Computed values

BaZnO2 (space group Cmcm) by HSE -> maximum distance from Ba to its first-shell neighbors 2.777 Å
Cs3H2F (space group Fmmm) by SevenNet-l3i5 (machine-learned potential) -> mean atomic volume 32 Å^3/atom
SrAg2Te2 (space group P-3m1) by GGA-PBEsol (remark: without LO-TO splitting) -> highest Γ-point phonon frequency 130 cm^-1
Hf4PtCu (space group P4/mmm) by SevenNet-0 (machine-learned potential) (remark: without LO-TO splitting) -> highest Γ-point phonon frequency 141 cm^-1
BaAg2SnS2Se2 (space group C2), under biaxial strain of +2% in the (001) plane, other dimensions fixed by HSE (remark: without LO-TO splitting) -> highest Γ-point phonon frequency 341 cm^-1
LaScCu2O2Te2 (space group P4mm) by HSE (remark: doubtful: the cell is unstable against strain in DFT) -> elastic stiffness coefficient c11 152.3 GPa, elastic stiffness coefficient c12 44.70 GPa, elastic stiffness coefficient c13 49.94 GPa, elastic stiffness coefficient c33 104.4 GPa, elastic stiffness coefficient c44 -46.40 GPa
Be4Te3Se (space group Amm2) by GGA-PBEsol -> ω_max(Γ) of the simulation cell 527.3 cm^-1, ΔH_mix relative to BeSe (P42/mnm) and BeTe (P42/mnm) 24.05 meV atom⁻¹
WPt (space group Pmma) by PET-OMAD-S (machine-learned potential) -> Hill shear modulus 147.2 GPa, Young's modulus (Voigt–Reuss–Hill average) 380.6 GPa, Poisson's ratio (Hill) 0.293, v_L (polycrystal) 4.906 km/s, shear sound speed (polycrystalline) 2.654 km/s, Θ_D (elastic) 357.1 K
HfZrIn (space group P4/nmm) by BEEF-vdW -> formation energy from the elements -0.1 eV/atom
Cu2Se (copper(I) selenide) (space group C2/m) by r²SCAN+D3(BJ) -> mean atomic volume 16 Å^3/atom [lab value: Cu2Se (F-43m): volume 16.60 Å³/atom (diffraction)]
BeS (beryllium sulfide) (space group P-3m1), using the BeSe cell parameters by HSE06+D3 -> average nearest-neighbor distance 2.158 Å, average distance from the S site to its 4 nearest neighbors 2.158 Å
AgMn2InTe4 (space group I-42m), +0.75% (001) biaxial strain by r²SCAN -> mean atomic volume 33 Å^3/atom